Computed values

We ran PET-OMat-S (machine-learned potential) on Al3Ga5Sb8 (P3m1) and found that its average volume per atom is 30 Å^3/atom.
We ran r2SCAN on BeRbAs (P-6m2) and found that its calculated band gap is 1.2 eV.
We ran rev-vdW-DF2 on LaFeGe3 (I4mm) and found that its D(E) averaged from about 0.2 eV below to about 0.2 eV above E_F is 0.507 states/eV per atom.
We ran HSE06 on CuTiHf (I4mm) (uniaxially strained by -3% along [100]) and found that its D(E) averaged from about 0.2 eV below to about 0.2 eV above E_F is 0.342 states/eV per atom, its average Fermi velocity is 4.612 10⁵ m/s, its ΔE vs. the undeformed cell is 7.685 meV per atom and its stress along the uniaxial loading direction (positive for tension) is -5.069 GPa.
When Al5Ag4Ni (P4/mmm) is calculated with PET-OMat-S (machine-learned potential) (remark: doubtful: the cell is unstable against strain in DFT), the second-order elastic constant C44 is 2.61 GPa and the Poisson's ratio from the Hill-averaged bulk and shear moduli is 0.440.
When Al6IrNiRh4 (I4/mmm) is calculated with PET-OMat-S (machine-learned potential), the second-order elastic constant C44 is 108.9 GPa, the Poisson's ratio from the Hill-averaged bulk and shear moduli is 0.322, the longitudinal sound speed in the polycrystalline material is 5.827 km/s, the aggregate shear-wave velocity V_S is 2.986 km/s and the Debye temperature Θ_D from the average sound velocity is 419.6 K.
We ran r2SCAN on LaAuCu2 (R3m) and found that its frequency of the lowest Γ-point optical mode (negative values denote imaginary frequencies) is 79.42 1/cm.
We ran BEEF-vdW on Pd3Eu2 (Immm) and found that its D(E) averaged from about 0.2 eV below to about 0.2 eV above E_F is 3.823 states/eV per atom, its spin polarization near the Fermi level is 92.10 % and its max. atomic spin moment m_s is 6.602 Bohr magnetons.
When CdHg4S5 (I-4m2) is calculated with PET-OMAD-S (machine-learned potential) (remark: without LO-TO splitting), the highest optical phonon frequency at Γ is 271 1/cm.
We ran SCAN+rVV10 on GaHgCdCsSe4 (C2) and found that its calculated band gap is 1.4 eV.
We ran optPBE-vdW on Ga2B2As2PSb (P2) and found that its formation enthalpy is 0.1 eV/atom.
When CdMgO2 (R3m) is calculated with PBEsol+D3(BJ) (remark: doubtful), the m_h* (harmonic average over directions) is 0.584 mₑ.
When Cd2Au2Ba3As4 (P-3m1) is calculated with HSE06, the second-order elastic constant C44 is 28.16 GPa, the Poisson's ratio from the Hill-averaged bulk and shear moduli is 0.242, the longitudinal sound speed in the polycrystalline material is 3.643 km/s, the aggregate shear-wave velocity V_S is 2.125 km/s and the Debye temperature Θ_D from the average sound velocity is 232.2 K.
Experiment gives RbAgC2 (P4/mmm) a highest zone-centre phonon of 1961 cm⁻¹ (powder, Raman). We ran PBEsol on RbAgC2 (P4/mmm) (remark: without LO-TO splitting) and found that its highest optical phonon frequency at Γ is 1978 1/cm.
When ZnSc2Hf3 (P4/mmm) is calculated with r2SCAN, the ρ is 8.940 g/cm³, the average nearest-neighbor distance ⟨d_NN⟩ is 3.023 Å, the lattice parameter a is 3.157 Å, the lattice parameter c is 12.88 Å and the average distance from the Hf site to its 12 nearest neighbors is 3.119 Å.
We ran PET-OMAD-S (machine-learned potential) on C2GeSi7 (R3m) (remark: without LO-TO splitting) and found that its highest optical phonon frequency at Γ is 725 1/cm.
We ran PBEsol on MoMgN2 (P63/mmc) and found that its static k value is 16.
When AlGaSSe2 (Cc) ((001) in-plane biaxial strain of -4.5%, no out-of-plane cell relaxation) is calculated with OFR2, the ΔE vs. the undeformed cell is 36.45 meV per atom and the average in-plane stress (σ_xx + σ_yy)/2 (tensile > 0) is -5.893 GPa.
We ran GFN1-xTB (tight binding) on Ga3BP4 (P-4m2) and found that its average volume per atom is 20 Å^3/atom.
When ZnAsS3 (C2/m) is calculated with MN15-L, the calculated minimum direct energy gap is 2.670 eV.
We ran HSE06 on Cu2TiPt (Cmmm) and found that its calculated band gap is 0.0 eV.
We ran MACE-MPA-0 (machine-learned potential) on Pt2P3N (P21) (-3% uniaxial strain along [010]) and found that its average volume per atom is 14 Å^3/atom.
In the lab, PbSe (Fm-3m) shows a volume of 28.67 Å³/atom (298 K, diffraction). When rock-salt lead selenide (Fm-3m) is calculated with HSE06, the average volume per atom is 29 Å^3/atom.
We ran PBEsol on BiNiLa (P63/mmc) (in the unit cell of LaNiSb) and found that its D(E) averaged from about 0.2 eV below to about 0.2 eV above E_F is 0.537 states/eV per atom and its max. atomic spin moment m_s is 0.000 Bohr magnetons.